ThV2O7·2H2O (P-1): theory against experiment

Volume: calculated: r2SCAN 11.84 Å³/atom | experiment: 11.82 Å³/atom (296 K, diffraction)